{"formula": "SiC", "sg": "P-6m2", "xc": "DFT (r2SCAN)", "average volume per atom [Å³/atom]": 11, "expt.": "SiC (R3m): volume 10.33 Å³/atom (diffraction)"}
{"formula": "monoclinic ordered ZnS0.25Se0.25Te0.5", "sg": "Pm", "xc": "AM05", "average volume per atom [Å³/atom]": 25}
{"formula": "rhombohedral Co3Cu3Al2", "sg": "R-3m", "xc": "DFT-PBEsol", "average volume per atom [Å³/atom]": 11}
{"formula": "zinc-blende InP", "sg": "F-43m", "xc": "PET-MAD-S 1.6 (machine-learned potential)", "average volume per atom [Å³/atom]": 26, "expt.": "volume 25.03 Å³/atom (diffraction)"}
{"formula": "trigonal TaNbN", "sg": "P3m1", "xc": "PET-MAD-S 1.6 (machine-learned potential)", "average volume per atom [Å³/atom]": 14}
{"formula": "monoclinic ordered CdSe0.5Te0.5", "sg": "Cm", "xc": "PET-OMAD-S (machine-learned potential)", "average volume per atom [Å³/atom]": 31}
{"formula": "half-Heusler NiMnSb", "xc": "DFT-PBEsol", "average volume per atom [Å³/atom]": 16, "expt.": "volume 17.35 Å³/atom (diffraction)"}
{"formula": "orthorhombic magnesium germanium arsenide", "sg": "Pna21", "xc": "DFT-PBEsol", "average volume per atom [Å³/atom]": 25}
{"formula": "monoclinic Sr2MgB2S6", "sg": "C2/m", "xc": "DFT-PBEsol", "average volume per atom [Å³/atom]": 20}
{"formula": "BaGa3Sn2", "sg": "P-3m1", "xc": "SevenNet-0 (machine-learned potential)", "average volume per atom [Å³/atom]": 27}
{"formula": "zinc-blende gallium arsenide", "sg": "F-43m", "xc": "DFT-PBEsol", "average volume per atom [Å³/atom]": 23, "expt.": "volume 22.59 Å³/atom (diffraction)"}
{"formula": "MgTiO3", "sg": "P4mm", "xc": "DFT (LDA)", "average volume per atom [Å³/atom]": 12, "expt.": "MgTiO3 (R-3): volume 10.25 Å³/atom (diffraction)"}
{"formula": "monoclinic Ti2GeO6", "sg": "C2", "xc": "MACE-MPA-0 (machine-learned potential)", "average volume per atom [Å³/atom]": 18}
{"formula": "monoclinic hafnium oxide", "sg": "P21/c", "xc": "PET-OMat-S (machine-learned potential)", "average volume per atom [Å³/atom]": 12, "expt.": "volume 11.53 Å³/atom (diffraction)"}
{"formula": "Fe2CoNi", "sg": "P4/mmm", "xc": "DFT (LDA)", "average volume per atom [Å³/atom]": 11}
{"formula": "tetragonal ordered PbSnSTe0.75Se0.25", "sg": "I4/mmm", "xc": "PET-OMAD-S (machine-learned potential)", "average volume per atom [Å³/atom]": 28}